lawrencite (FeCl2) (R-3m): calculated and measured properties

Formation energy: calculated: DFT (PBEsol) -0.742 eV/atom; DFT-LDA -0.779 eV/atom; MACE-MPA-0 (a learned potential that was trained on PBE), at its own relaxed structure and not DFT's -0.714 eV/atom; r2SCANh -1.286 eV/atom; PBE+U -1.259 eV/atom; r2SCAN meta-GGA -1.099 eV/atom; PBE0 -1.322 eV/atom; PET-OMATPES (a learned potential that was trained on r2SCAN), at its own relaxed structure and not DFT's -1.08 eV/atom; vdW-DF3-opt2 -0.887 eV/atom; DFT (PBE) -0.755 eV/atom; HSE06 hybrid DFT -1.315 eV/atom; RPBE -0.721 eV/atom; r2SCAN0 -1.546 eV/atom; vdW-DF2 -0.997 eV/atom | experiment: -341.8 kJ/mol, or -1.181 eV/atom (formation enthalpy, 298 K, review of thermochemical data)
Lattice constant c: calculated: optB88-vdW 17.55 Å; HSEsol 18.76 Å; r2SCAN0 18.27 Å; vdW-DF3-opt2 17.47 Å; r2SCANh 18.26 Å; rev-vdW-DF2 17.61 Å; PBE0 19.9 Å; HSE06 hybrid DFT 19.9 Å; BEEF-vdW 18.45 Å; optB86b-vdW 17.58 Å; DFT-LDA 17.18 Å; rVV10 17.42 Å; r2SCAN meta-GGA 18.24 Å; DFT (PBE) 20.5 Å | experiment: 17.58 Å (lawrencite, rhombohedral); 17.6 Å (CdCl2 type, 298 K)
Lattice constant a: calculated: r2SCAN+D4 3.554 Å; r2SCAN0 3.6 Å; rev-vdW-DF2 3.476 Å; DFT-LDA 3.367 Å; BEEF-vdW 3.595 Å; optB86b-vdW 3.469 Å; rVV10 3.54 Å; r2SCAN+rVV10 3.546 Å; r2SCAN meta-GGA 3.571 Å; DFT (PBE) 3.532 Å; PBE0 3.61 Å; HSEsol 3.556 Å; HSE06 hybrid DFT 3.612 Å; vdW-DF3-opt2 3.464 Å | experiment: 3.593 Å (lawrencite, 298 K, X-ray diffraction); 3.579 Å (CdCl2 type); 3.58 Å (CdCl2 type, X-ray powder diffraction); 3.59 Å (lawrencite)